Q: What does DFT-HSE06 give for PtCu2Al3 (space group #123) (remark: doubtful: it includes the strain energy of another functional's geometry)?
A: The energy of formation is -0.5 eV/atom.

Q: What does GFN1-xTB (tight binding) give for SiC (space group P3m1) (+1% uniaxial strain along [1-100])?
A: The theoretical smallest direct gap is 2.905 eV.
Measurements on unstrained SiC (3C, F-43m) find a smallest direct gap of 6.0 eV (298 K).

Task: estimate the DFT-HSE06 result for SnGe14Si (space group #156) (remark: doubtful: it includes the strain energy of another functional's geometry).
Answer: energy of formation 0.0 eV/atom

Q: What does DFT-r2SCAN give for Mo2RhPt (space group #65)?
A: The volume is 15 Å³/atom.

Q: What does rVV10 give for C48H20I4 (space group #2)?
A: The shear modulus (Hill average) is 4.74 GPa, the Young's modulus (Hill average) is 12.62 GPa and the Poisson's ratio (Hill average) is 0.331.

Task: estimate the MACE-MPA-0 (machine-learned potential) result for RhPt5Ag4 (space group P4/mmm) (remark: without LO-TO splitting).
Answer: top optical phonon 182 cm-1

Q: What does DFT-PBEsol give for BaAgPSe4 (space group #82) (with the lattice vectors of BaAgPS4) (remark: doubtful: it relaxed to a cell whose proportions differ from the given one's by over 8%)?
A: The mean electron mass is 1.34 m_e.

Q: What does DFT-HSE06 give for Mg5SSeTe3 (space group #160) (uniaxial [1-100] strain of +2.4%, laterally clamped)?
A: The theoretical smallest direct gap is 2.436 eV, the energy relative to the unstrained cell is 3.386 meV/atom and the uniaxial stress, positive in tension is 1.528 GPa.

Q: What does DFT-PBEsol give for KVHFI2 (space group Pmmm)?
A: The density of states within about 0.2 eV of the Fermi level is 0.556 states/eV per atom, the spin polarisation near the Fermi level is 100 % and the largest spin moment on one atom is 1.860 μB.

Q: What does LDA (VWN) give for Co2Pt7 (space group P-31m) (on the lattice of Rh2Pt7)?
A: The density of states within about 0.2 eV of the Fermi level is 1.276 states/eV per atom, the spin polarisation near the Fermi level is -37.79 % and the largest spin moment on one atom is 2.043 μB.

Task: estimate the PET-OMat-S (machine-learned potential) result for NbAg4 (space group C2/m).
Answer: volume 18 Å³/atom

Q: What does DFT-HSE06 give for U2PN2 (space group P-3m1) (remark: doubtful)?
A: The energy of formation is -1.7 eV/atom.

Q: What does DFT-r2SCAN give for Ti4SnSiC2 (space group P-6m2) (+0.5% uniaxial strain along [11-20])?
A: The density of states within about 0.2 eV of the Fermi level is 0.395 states/eV per atom, the energy relative to the unstrained cell is 0.260 meV/atom and the uniaxial stress, positive in tension is 1.272 GPa.

Q: What does BEEF-vdW give for HfTaV2O6 (space group #146) (with the lattice vectors of TiTaV2O6)?
A: The net moment is 0.5 μB/atom.

Q: What does DFT-r2SCAN give for SrTiH4 (space group #166) (under 8 GPa)?
A: The lowest optical phonon at the zone centre (negative if imaginary) is 137.4 cm⁻¹.

Task: estimate the DFT-HSE06 result for Sr4La4Sb3As (space group #38) (remark: doubtful: it includes the strain energy of another functional's geometry).
Answer: energy of formation -1.0 eV/atom

Task: estimate the PET-OMat-S (machine-learned potential) result for Hf2NbTe6 (space group #163) (remark: doubtful: it includes the strain energy of another functional's geometry).
Answer: energy of formation -0.7 eV/atom

Task: estimate the PET-OMat-S (machine-learned potential) result for Ta4Co3Ir3Al6 (space group #5).
Answer: elastic Debye temperature 309.4 K

Q: What does SevenNet-l3i5 (machine-learned potential) give for Y3Pt2AuIn3 (space group #189)?
A: The volume is 22 Å³/atom.

Q: What does DFT-r2SCAN give for Ca2Pd3AgGa4 (space group #115) (biaxial ε∥ = +1%, (001) plane) (remark: doubtful)?
A: The energy relative to the unstrained cell is 0.408 meV/atom.

Q: What does HSE06+D3 give for GeF4 (space group #15) (+3% biaxial strain in (010), no Poisson relaxation)?
A: The mean electron mass is 0.75 m_e.

Q: What does DFT-PBEsol give for FePS (space group #14)?
A: The theoretical smallest direct gap is 0.938 eV.

Task: estimate the DFT-HSE06 result for Cs4Au2AsP (space group #38).
Answer: theoretical band gap 1.4 eV

Task: estimate the DFT-r2SCAN result for LiAuF2 (space group #166).
Answer: hole mass (harmonic mean over directions) 0.589 m_e

Task: estimate the DFT-HSE06 result for Ba2OTe (space group P4/nmm) (-1% biaxial strain in the (001) plane).
Answer: volume 32 Å³/atom
In the lab, unstrained Ba2OTe (P4/nmm) shows a volume of 31.49 Å³/atom (200 K, diffraction).

Q: What does vdW-DF2 give for Ga4AlBAs6 (space group P3m1)?
A: The energy of formation is -0.2 eV/atom.

Task: estimate the DFT-r2SCAN result for Zn4SeSTe2 (space group #39).
Answer: volume 25 Å³/atom

Task: estimate the DFT-PBEsol result for Ca4Ti3O10 (space group #139) (under 20 GPa).
Answer: mean electron mass 0.51 m_e

Task: estimate the DFT-HSE06 result for Cu2Ga2STe3 (space group #1).
Answer: theoretical band gap 1.5 eV

Q: What does RPA@r2SCAN give for Sr2AlNbO6 (space group P4/mmm) (P4/mmm order with 67% unlike pairs)?
A: The energy relative to the Fm-3m order is 45.78 meV/atom.

Task: estimate the DFT-r2SCAN result for Na2MgI4 (space group #65).
Answer: volume 36 Å³/atom

Task: estimate the HSE06+D3(BJ) result for CH3Cl (space group #14).
Answer: theoretical band gap 7.0 eV